Ge2As2Te5 (space group P-3m1, #164) was studied in GW (G0W0 from r²SCAN), where its calculated VBM–CBM gap equals 0.49 eV.
thallium niobate (space group Pm-3m, #221) was studied in DFT-HSE06, where its calculated VBM–CBM gap equals 0.76 eV.
LiGe2As3 (space group Imm2, #44) was studied in DFT-r2SCAN, where its calculated VBM–CBM gap equals 0.00 eV.
Within DD-r²SCANH with spin-orbit coupling, TiZrCa2O6 (space group R3, #146) is found to have a calculated VBM–CBM gap of 5.73 eV.
Within DFT-HSE06, KBaP (space group P63/mmc) is found to have a calculated VBM–CBM gap of 1.26 eV.
NH4Cl3 (space group R3m) was studied in evGW0, where its calculated VBM–CBM gap equals 5.65 eV.
hexagonal BTO (space group P63/mmc, #194) was studied in DFT-r2SCAN, where its calculated VBM–CBM gap equals 2.24 eV. In the lab, BaTiO3 (tetragonal perovskite) shows a band gap of 3.2 eV (approximate value).
Within DFT-HSE06, Bi2Zn2LiNa (space group P-3m1, #164) is found to have a calculated VBM–CBM gap of 0.00 eV.
Within DD-RSH-CAM with spin-orbit coupling, SbAsO4 (space group P21/m, #11) is found to have a calculated VBM–CBM gap of 5.98 eV.
RbTlI6 (space group Pmn21) was studied in r²SCANh, where its calculated VBM–CBM gap equals 2.51 eV.
Within DFT-HSE06, NbO2F (space group Cc) is found to have a calculated VBM–CBM gap of 3.67 eV. Measurements on NbO2F (alloy, Pm-3m) find a band gap of 3.1 eV (diffuse reflectance).
Li3TlTiSe4 (space group R3m) was studied in DFT-r2SCAN, where its calculated VBM–CBM gap equals 2.57 eV.
LiZnVO4 (space group Cmcm) was studied in DFT-HSE06, where its calculated VBM–CBM gap equals 4.64 eV.
HgHf2B2Te (space group P-3m1, #164) was studied in r²SCAN+rVV10, where its calculated VBM–CBM gap equals 0.00 eV.
Within DFT-PBEsol, Sn2Zn3Cu2Pd2 (space group R-3m, #166) is found to have a calculated VBM–CBM gap of 0.00 eV.
PtSnS3 (space group Pnma) was studied in HSE06+D3, where its calculated VBM–CBM gap equals 0.12 eV.